1. BaNb16V9Cr12Si8 (space group P-6m2, No. 187): r²SCAN formation energy -0.3 eV per atom
2. B3AsP2 (space group Imm2, No. 44): HSE06+D3 volume 12 Å³ per atom
3. phosphorus trioxide (P4O6) (space group P2_1/m, No. 11), (111) surface: r²SCAN+rVV10 surface energy 0.1 J/m²
4. Na8Ta9N18 (space group C2/m): r²SCAN density 7.98 g/cm³, energy above competing phases 55 meV/atom, cohesive energy 5.82 eV/atom, states at Fermi level 0.29 per eV per atom
5. Co2BeAl (space group Fm-3m, No. 225): GGA-PBEsol calculated band gap 0.0 eV
6. D019 yttrium trialuminide (space group P6_3/mmc, No. 194), (30-31) surface: r²SCAN surface energy 1.3 J/m²
7. HfSi2N4 (space group R-3m, No. 166), (0001) surface: r²SCAN surface energy 0.1 J/m²
8. Hf3CoSi3 (space group C2/m): r²SCAN bulk modulus 169 GPa
9. silver telluride (Ag2Te) (space group P1, No. 1): r²SCAN+rVV10 calculated least direct gap 0.69 eV
10. antiferroelectric potassium cyanide, (010) surface: r²SCAN ionization potential 6.5 eV
11. Ta6WN7 (space group P-6), (10-10) surface: r²SCAN surface energy 2.9 J/m²
12. magnesium sulfide (MgS) (space group R3m, No. 160): r²SCAN net magnetic moment 0.0 μB per atom
13. ScCu (space group Cmcm, No. 63): the RPA on the volume (on r²SCAN's orbitals) volume by the RPA 17.56 Å³ per atom [experiment: ScCu (Pm-3m): volume = 17.26 Å³/atom (diffraction)]
14. CsAlTe2 (space group I-42d, No. 122): evGW0 from r²SCAN least direct gap by evGW0 3.83 eV
15. Sc2BO2 (space group R-3m, No. 166): r²SCAN bulk modulus 158 GPa
16. HfTiC (space group P6_3/mmc, No. 194): GGA-PBEsol calculated band gap 0.0 eV